Task: estimate the optB88-vdW result for Pt3S2Se4 (C2/m) (C2/m order with 39% unlike pairs) (remark: doubtful: it includes the strain energy of another functional's geometry).
Answer: energy relative to the C2/m order with 50% unlike pairs -1.510 meV/atom

Task: estimate the GGA-PBEsol result for rhombohedral ZnIn₂SiO₆ (#148) (biaxially strained by +3% in the (0001) plane).
Answer: mean electron effective mass 0.18 m_e

Q: What does HSE06 hybrid DFT give for tetragonal HfSnO₄ (#115) (under 20 GPa pressure)?
A: The computed smallest direct gap is 4.129 eV.

Task: estimate the vdW-DF2 result for trigonal NaAgCl₂ (#156) (remark: doubtful).
Answer: hole mass (harmonic mean over directions) 1.750 m_e

Q: What does GGA-PBE give for monoclinic GeSi₂N₄ (#11) (+0.5% uniaxial deformation along [001])?
A: The lattice constant a is 7.785 Å, the lattice constant b is 2.981 Å, the lattice constant c is 7.858 Å, the density is 3.880 g/cm³, the mean distance to the nearest neighbour is 1.758 Å and the shortest distance from N to its first shell of neighbours is 1.740 Å.

Q: What does GGA-PBEsol give for rhombohedral Al₂PAs (#160) (+1.5% uniaxial deformation along [0001])?
A: The lattice constant a is 3.929 Å, the lattice constant c is 19.61 Å, the density is 3.038 g/cm³, the mean distance to the nearest neighbour is 2.403 Å, the shortest distance from As to its first shell of neighbours is 2.437 Å and the longest distance from As to its first shell of neighbours is 2.476 Å.

Task: estimate the r2SCAN meta-GGA result for monoclinic Li₂ScBiS₄ (#12).
Answer: lattice constant a 12.48 Å, lattice constant b 3.810 Å, lattice constant c 6.738 Å, density 4.164 g/cm³, mean distance to the nearest neighbour 2.641 Å and β of the conventional cell 99.65 °

Q: What does GFN1-xTB (tight binding) give for Ti₄AlN₃ MAX phase (biaxially strained by +2% in the (0001) plane)?
A: The volume is 10 Å³/atom.
In the lab, unstrained Ti4AlN3 (P63/mmc) shows a volume of 11.33 Å³/atom (diffraction).

Task: estimate the LAK result for HfTaN (Pm) (Pm order with 42% unlike pairs).
Answer: density of states within about 0.4 eV of the Fermi level 0.292 states/eV per atom

Q: What does r2SCAN meta-GGA give for RuNi2Si6 (P-3m1)?
A: The volume is 14 Å³/atom.

Q: What does GGA-PBE give for rhombohedral Sc₃In₂N₅ (#166) (biaxially strained by +0.75% in the (0001) plane)?
A: The energy relative to the unstrained cell is 1.800 meV/atom and the mean in-plane stress, positive in tension is 3.107 GPa.

Q: What does PET-OMat-S (machine-learned potential) give for Pb4SSe2Te (Pmmm)?
A: The shear modulus (Hill average) is 21.60 GPa, the Young's modulus (Hill average) is 55.76 GPa, the Poisson's ratio (Hill average) is 0.291, the longitudinal speed of sound in a polycrystal is 3.070 km/s, the transverse speed of sound in a polycrystal is 1.667 km/s and the elastic Debye temperature is 177.0 K.